{"formula": "In2Ga3AsSb4", "sg": "Imm2, orthorhombic", "xc": "HISS", "theoretical band-gap energy [eV]": 0.61}
{"formula": "TiHf2NbC4", "sg": "P2/m, monoclinic", "case": "neutral Hf-on-Nb antisite defect, 32 atoms per supercell", "xc": "DFT-HSE06", "density of electronic states g(E) within roughly 0.4 eV on either side of the Fermi level [states/eV per atom]": 0.148}
{"formula": "W2B", "sg": "I4/mcm", "case": "Nb substituting for W, 1 in 16", "xc": "DFT (LDA)", "density of electronic states g(E) within roughly 0.4 eV on either side of the Fermi level [states/eV per atom]": 0.547}
{"formula": "SrW2O6(010) slab", "sg": "C2/m, monoclinic", "case": "film 17.6 angstroms in thickness", "xc": "DFT (LDA)", "theoretical direct gap E_g,dir [eV]": 1.440}
{"formula": "SrIrCuZn", "sg": "R3m, rhombohedral", "xc": "DFT-HSE06", "remark": "doubtful: it includes the strain energy of another functional's geometry", "formation energy per atom [eV per atom]": -0.21}
{"formula": "SrFe2NAs", "sg": "Cmcm", "case": "(100) surface, 7.7 Å film", "xc": "DFT-r2SCAN", "theoretical band-gap energy [eV]": 0.00}
{"formula": "InGa4N2As3(11-20) slab", "sg": "R3m, rhombohedral", "case": "film 3.7 angstroms in thickness", "xc": "DFT-PBEsol", "surface energy per unit area [J m⁻²]": 0.14}
{"formula": "Zn4AlIn3N4O4", "sg": "P1", "xc": "DFT-HSE06", "theoretical band-gap energy [eV]": 1.88}
{"formula": "CrMoCN(11-20) slab", "sg": "P3m1, trigonal", "case": "film 7.0 angstroms in thickness", "xc": "DFT-r2SCAN", "average nearest-neighbor distance [Å]": 1.963, "vertical distance between the film's topmost and bottommost nuclei [Å]": 5.652, "minimum atomic pair distance r_min [Å]": 1.824}
{"formula": "HfZr3O8", "sg": "I-42m, tetragonal", "case": "neutral Hf self-interstitial, 24 atoms per supercell", "xc": "DFT-PBEsol", "median of the optical transition energies [eV]": 1.933}
{"formula": "Ba2Ag2SeTeF2", "sg": "P4mm, tetragonal", "case": "Bi replacing Se, substitution level 1/4", "xc": "DFT (LDA)", "remark": "doubtful: it includes the strain energy of another functional's geometry", "ΔE_sub [eV]": 2.33}
{"formula": "Hg2Zn3SeTe4", "sg": "Cm, monoclinic", "case": "I replacing Te (site 3 of 4), substitution level 1/12", "xc": "mBEEF", "remark": "doubtful: it includes the strain energy of another functional's geometry", "ΔE_sub [eV]": 0.82}
{"formula": "CuAg", "sg": "Pmma, orthorhombic", "xc": "DFT-r2SCAN", "density of electronic states g(E) within roughly 0.4 eV on either side of the Fermi level [states/eV per atom]": 0.306, "ΔH_mix from the P63/mmc end members Ag and Cu [meV/atom]": 113.0}
{"formula": "MnZnF4(010) slab", "sg": "P2_1/c, monoclinic", "case": "film 4.8 angstroms in thickness", "xc": "LDA+U", "remark": "not the ground state", "electron affinity (EA) [eV]": 4.60}
{"formula": "Cr3Fe3GeAs2", "sg": "P31m, trigonal", "case": "Au replacing Fe, substitution level 1/9", "xc": "DFT-r2SCAN", "density of electronic states g(E) within roughly 0.4 eV on either side of the Fermi level [states/eV per atom]": 0.853, "DOS spin polarization near E_F [%]": -1.38, "total spin moment per cell [Bohr magnetons]": 40.15, "highest spin moment of any atom [Bohr magnetons]": 3.050}
{"formula": "Bi2TeSeS", "sg": "C2/m", "xc": "DFT-r2SCAN", "theoretical band-gap energy [eV]": 0.64}
{"formula": "Ga8P7As", "sg": "P1, triclinic", "case": "neutral As-on-P antisite defect (site 4 of 7), 32-atom supercell, elemental reference states", "xc": "SevenNet-l3i5+D3(BJ) (machine-learned potential)", "E_form [eV]": 0.16}
{"formula": "Ca3WO6 (tricalcium tungstate)", "sg": "R-3, rhombohedral", "experiment": "Ca3WO6 (P21/c): band gap 3.6 eV (powder, diffuse reflectance)", "xc": "DFT-HSE06", "theoretical maximum gap around the Fermi energy [eV]": 4.955, "theoretical energy gap between occupied and unoccupied states [eV]": 4.955}
{"formula": "HfGeO4", "sg": "I41/a", "case": "Mg substituting for Hf, 1 in 4", "xc": "GAM", "total spin moment per cell [Bohr magnetons]": 1.999, "highest spin moment of any atom [Bohr magnetons]": 0.207}
{"formula": "Sr2GeAs2", "sg": "P2_1/c, monoclinic", "xc": "DFT-HSE06", "remark": "doubtful", "refractive index at 589 nm": 3.544}
{"formula": "FeCo3Pd2", "sg": "P3m1", "case": "(11-20) surface, 7.8 Å film", "xc": "HSEsol", "theoretical band-gap energy [eV]": 0.00}
{"formula": "PtNiSb4", "sg": "P2/m, monoclinic", "case": "neutral Pt-on-Sb antisite defect (next to 2 Ni, 1 Pt and 1 Sb), 24-atom supercell, elemental reference states", "xc": "DFT-r2SCAN", "E_form [eV]": 1.17}
{"formula": "RbMgSb(100) slab", "sg": "P4/nmm, tetragonal", "case": "film 7.3 angstroms in thickness", "xc": "PET-OMAD-S (machine-learned potential)", "surface energy per unit area [J m⁻²]": 0.44}
{"formula": "Au4Cu(100) slab", "sg": "I4/m, tetragonal", "case": "film 6.4 angstroms in thickness", "xc": "DFT-r2SCAN", "WF [eV]": 4.85}